Simulation summary

| Compound | Space group | Theory | Volume [Å³/atom] | experimental value |
|---|---|---|---|---|
| YZnSbTe | R3m | r2SCAN+rVV10 | 29.7 | - |
| Hg2AlPSe2 | Cc | HSE06 | 26.3 | - |
| MgTe | Fm-3m | HSE06 | 26.1 | MgTe (P63mc): volume 32.42 Å³/atom (diffraction) |
| HgTh2N2S2 | P42/nmc | HSE06 | 20.6 | - |
| fcc palladium hydride | - | r²SCAN | 8.6 | volume 8.52 Å³/atom (diffraction) |
| Hg2Cd | I4/mmm | r²SCAN | 23.9 | - |
| GaTiO3I | R-3 | r²SCAN | 21.4 | - |
| TiP-type zirconium monoarsenide | - | PBEsol | 19.9 | volume 20.16 Å³/atom (diffraction) |